Simulation summary

At the DFT (PBE) level, GaAlPSb (Pmm2) shows a cell volume per atom of 25.2 A^3/atom.

According to rVV10, ZnSiSe3 (Cm) (pressure: 1 GPa) has a cell volume per atom of 23.7 A^3/atom.

At the WC level, Na6PbO5 (I4mm) shows a cell volume per atom of 14.1 A^3/atom. In experiments on it, the volume is 13.72 Å³/atom (diffraction).

At the revPBE level, wurtzite MgTe ((0001) plane strained biaxially by -0.5%) shows a cell volume per atom of 35.4 A^3/atom. Experiment gives unstrained MgTe (P63mc) a volume of 32.42 Å³/atom (diffraction).

According to PET-OMAD-S (machine-learned potential), Zr3As (P63/mmc) has a cell volume per atom of 19.5 A^3/atom.

At the r2SCAN meta-GGA level, ordered W0.5Mo0.5O3 (P4/mmm) shows a cell volume per atom of 13.6 A^3/atom.

At the MACE-MPA-0 (machine-learned potential) level, Sc2InAlN4 (Cmmm) (uniaxial strain ∥ [100]: +2%) shows a cell volume per atom of 11.3 A^3/atom.

At the r2SCAN meta-GGA level, BaSrIn2O5 (Cc) shows a cell volume per atom of 16.3 A^3/atom.

According to SevenNet-l3i5 (machine-learned potential), WNbVSi6 (P2) (uniaxial strain ∥ [001]: -0.8%) has a cell volume per atom of 13.7 A^3/atom.

According to DFT (PBE), Sc2Pt3Si2 (Pbam) has a cell volume per atom of 16.3 A^3/atom. In experiments on it, the volume is 15.87 Å³/atom (298 K, diffraction).

According to DFT (PBEsol), NbW (Cmmm) (pressure: 12 GPa) has a cell volume per atom of 15.7 A^3/atom.

According to DFT (PBE), ordered W0.5Mo0.5Al5 (P312) has a cell volume per atom of 15.5 A^3/atom.

According to GFN1-xTB (tight binding), ordered Sn0.0625Ge0.3125Si0.625 (P1) has a cell volume per atom of 23.2 A^3/atom.

At the PET-MAD-S 1.6 (machine-learned potential) level, Al3PAs2 (P3m1) ((0001) plane strained biaxially by +0.5%) shows a cell volume per atom of 22.3 A^3/atom.

According to DFT (PBEsol), Ta (Im-3m) has a cell volume per atom of 17.7 A^3/atom. In experiments on Ta (Im-3m), the volume is 18.01 Å³/atom (diffraction).

According to r2SCAN meta-GGA, ordered Mg0.5Cd0.5Te (P3m1) has a cell volume per atom of 34.5 A^3/atom.